PBEsol run on Ag2Cu5 [I4/mmm], (100) slab, 4.1 Å film finished: theoretical energy gap = 0.0 eV
r²SCAN+rVV10 run on Sr3SeTe2 [P-3m1], neutral selenium self-interstitial, 24-atom cell, from the pure elements finished: ΔEf = 1.3 eV
HISS run on α-NaVO3 finished: theoretical widest band gap in the vicinity of the Fermi level = 5.607 eV, theoretical E_LUMO − E_HOMO = 5.607 eV [observed: band gap 3.1 eV (powder, 295 K, diffuse reflectance)]
LDA run on K2HgSnSe4 [I-42m], neutral K vacancy, 32-atom cell finished: theoretical widest band gap in the vicinity of the Fermi level = 1.429 eV, theoretical E_LUMO − E_HOMO = 0.000 eV [observed: undoped K2HgSnSe4 (tetragonal): band gap 2.01 eV]
r²SCAN-L run on TaGeTe4 [Cmc21] finished: theoretical energy gap = 0.0 eV
r²SCAN+D3(BJ) run on Ti2ZnSn [I4/mmm], (100) slab, 8.0 Å film finished: electron work function = 4.1 eV
HSE06 run on Sr3RhC3P2N [Pm] finished: theoretical energy gap = 0.5 eV
GAM run on ordered In0.5Ga0.5F3 [R-3] (remark: doubtful) finished: harmonic average of the effective mass of holes over crystal directions = 3.881 m_e